DFT results

Cs2GeI4(100) (I4/mmm), 14.5 Å thick film by r2SCAN meta-GGA => calculated band gap 1.19 eV
Mn2GaGe(110) (I4mm), 5.7 Å thick film by HSE06 hybrid DFT => calculated band gap 0.00 eV
CoPtNiSi3 (R3m) by BLYP => calculated band gap 0.00 eV
Ni2AgCuIn8 (P422) by r2SCAN meta-GGA => calculated band gap 0.00 eV
CuClI (C2/m) by PBEsol+DMFT => calculated band gap 0.00 eV
BaAg4As2 (P42/mnm), (001) surface, 6.4 Å film by GGA-PBEsol => calculated band gap 0.00 eV
ZrWMoN2 (Cc) by HSE06 hybrid DFT => calculated band gap 0.00 eV
NbS2 (P-6m2), two-dimensional structure, 2L by vdW-DF-C09 => calculated band gap 0.00 eV [observed: bulk NbS2 (phase not stated): band gap = 0 eV (a metal, no gap)]
Y8Ag2Ga(100) (C2/m), 8.4 Å thick film by SCAN+rVV10 => calculated band gap 0.00 eV
FeCoNi3(001) (Cmcm), 5.2 Å thick film by HSE06 hybrid DFT => calculated band gap 0.00 eV
La3GaO(110) (P4/mmm), 8.0 Å thick film by HSE06 hybrid DFT => calculated band gap 0.00 eV
BaCaPt(100) (P4/nmm), 9.4 Å thick film by HSE06 hybrid DFT => calculated band gap 0.00 eV
RbCdSbBr3Cl3 (P1) by DD-r²SCANH => calculated band gap 5.06 eV
Ag2AuNTe4 (P-421m) by r2SCAN meta-GGA => calculated band gap 0.00 eV
MgCd2Se2Te(11-20) (P3m1), 4.4 Å thick film by HSE06 hybrid DFT => calculated band gap 3.15 eV
SrMg5SeS5 (P1) by DFT-LDA => calculated band gap 2.69 eV
CsLiCu2Br4 (I222) by GGA-PBEsol => calculated band gap 2.31 eV
GeS (P63mc), two-dimensional structure, 1-layer by v2-sregTM => calculated band gap 2.62 eV [observed: GeS (Pnma): band gap = 1.6 eV (nanostructure, 60 layers, absorption edge)]
RhCo2Pt(100) (I-4m2), 3.7 Å thick film by HISS => calculated band gap 0.00 eV
VRh3 (P63/mmc), (0001) surface, 10.7 Å film by DFT-LDA => calculated band gap 0.00 eV
Ba2YO3F(100) (P4/nmm), 4.3 Å thick film by r2SCAN meta-GGA => calculated band gap 3.19 eV
Pd3In (Pm-3m) by HSE06 hybrid DFT => calculated band gap 0.00 eV
Cd2Hg2SeTe3 (Cm) by GGA-PBEsol => calculated band gap 0.00 eV
MgAgCl3 (R-3) by GGA-PBEsol => calculated band gap 2.90 eV